S2Se2TiV (P-3m1), on the lattice of HfVS2Se2 by HSE06 → largest local spin magnetic moment μ_spin 1.427 μ_B
CuS2O7 (P-1), on the lattice of CdS2O7 by AM05 (remark: doubtful: a missing or small moment may come from starting with too little spin, or none) → largest local spin magnetic moment μ_spin 0.001 μ_B
NiWO4 (P2/c), +4.5% uniaxial strain along [010] by WC → largest local spin magnetic moment μ_spin 1.571 μ_B; vs experimental value: NiWO4 (P2/c): ordered moment = 2.25 μB (for Ni, by neutron diffraction, on a single crystal)
MnNa2S4Sn (I-4), on the lattice of Na2MnSnSe4 by LDA → largest local spin magnetic moment μ_spin 3.951 μ_B
Tb2O3 (P-3m1) by HSE12s → largest local spin magnetic moment μ_spin 5.907 μ_B
MnS (P63mc), on the lattice of MgS by r2SCAN → largest local spin magnetic moment μ_spin 4.478 μ_B; vs experimental value: unstrained MnS (wurtzite, P63mc): ordered moment = 5 μB (for Mn)
BeMnSe2 (P-4m2), spins parallel by r2SCAN0 → largest local spin magnetic moment μ_spin 4.513 μ_B
Co2Cs2O7Si2 (Pnn2) by PBE+U → largest local spin magnetic moment μ_spin 2.660 μ_B